crystal; symmetry; system; method; remark; result; lab value
(0 1 0) HfZrCu3 surface; #63; 12.6 Å film; optB88-vdW; doubtful: it includes the strain energy of another functional's geometry; surface energy γ 1.94 J m⁻²; -
TiSnS2Se2; #156; substitutional Sb on the Se site (SbSe) (site 3 of 4), 1 in 16; vdW-DF3-opt2; doubtful; substitution energy E_sub 1.08 eV; -
AgZnPS3O; #1; -; HSE06 hybrid DFT; -; ΔEf -0.78 eV per atom; -
(1 0 0) BaAgCuSb2 surface; #129; 9.4 Å film; r2SCAN meta-GGA; -; calculated E_gap 0.00 eV; -
HgGa2S2Se2; #5; -; HSEsol; -; "calculated widest DOS gap near the Fermi level EF 2.047 eV; calculated electronic gap between occupied and empty levels 2.047 eV"; -
WIr3; #221; -; DFT (PBEsol); -; volume 14.3 Å^3/atom; WIr3 (P63/mmc): volume = 14.35 Å³/atom (diffraction)
Ir2PdSi2; P4/mbm; (100) surface, 17.5 Å film; SevenNet-0 (machine-learned potential); -; surface energy γ 1.06 J m⁻²; -
RuRh2Ga3; #164; -; r2SCAN meta-GGA; -; volume 13.5 Å^3/atom; -
(11-20) MgPb3SnS5 surface; #160; 4.0 Å film; r2SCAN meta-GGA; -; ionisation energy 5.05 eV; -
Ba2PtPd3Ga4; #21; substitutional Si on the Ga site (SiGa) (site 2 of 3), 1 in 12; r2SCAN meta-GGA; -; density of states within about 0.4 eV of the Fermi energy 0.499 states/eV per atom; -
(1 1 1) YGa3 surface; #221; 9.7 Å film; DFT-LDA; -; E_vac − EF 3.88 eV; -
CaV2O5; #59; substitutional Al on the vanadium site (Al_V), 1 in 8; BEEF-vdW; doubtful: it includes the strain energy of another functional's geometry; substitution energy E_sub -0.91 eV; -
Tl2PbHfSe4; #15; neutral Pb-on-Tl antisite (PbTl), 32-atom cell; MS0; doubtful: the moment doesn't fit the electron count, so bands are partly filled on this k-mesh; "net spin magnetic moment per cell 0.751 Bohr magnetons; maximum site-projected spin moment 0.147 Bohr magnetons"; -
(0 1 0) AuAg3 surface; #12; 7.2 Å film; r2SCAN+D3(BJ); -; E_vac − EF 4.35 eV; -
VRu3Si2; #123; neutral Ru-on-Si antisite (Ru_Si), 24-atom cell, from the pure elements; r2SCAN meta-GGA; doubtful; defect formation energy 2.65 eV; -
(10-10) Zr6PdSe2 surface; #189; 6.4 Å film; r2SCAN+SOC; -; E_vac − EF 3.61 eV; -
Hg4PoTe3; Pm-3m; -; RPA@r2SCAN; -; E_mix (ref. HgPo and HgTe, both Fm-3m) 16.35 meV atom⁻¹; -
LaF3; P-3c1; Se substituting for F (next to 8 F and 4 La), 1 in 18; HSE06 hybrid DFT; -; "calculated widest DOS gap near the Fermi level EF 3.525 eV; calculated electronic gap between occupied and empty levels 2.174 eV; net spin magnetic moment per cell 1 Bohr magnetons; maximum site-projected spin moment 0.623 Bohr magnetons"; undoped LaF3 (P-3c1): band gap = 11.2 eV (at an unstated temperature)
MgPdGa; #189; -; r2SCAN meta-GGA; -; density of states within about 0.2 eV of the Fermi energy 0.325 states/eV per atom; -
CsPrS2; #194; -; DFT (PBEsol); -; "a-axis length 4.178 angstrom; lattice constant c 15.81 angstrom"; a = 4.237 Å
YCuMnGe2; #119; -; r2SCAN meta-GGA; -; "a-axis length 4.052 angstrom; lattice constant c 10.62 angstrom"; -
TiAgIn; P63/mmc; (11-20) surface, 9.3 Å film; DFT-LDA; -; E_vac − EF 4.72 eV; -
Mg8LaSb6; #148; substitutional As on the Sb site (AsSb), 1 in 12; optB86b-vdW; doubtful: it includes the strain energy of another functional's geometry; substitution energy E_sub -0.45 eV; -
(1 1 0) Cs5H4Br surface; #12; 13.0 Å film; DFT (PBEsol); -; EA 0.78 eV; -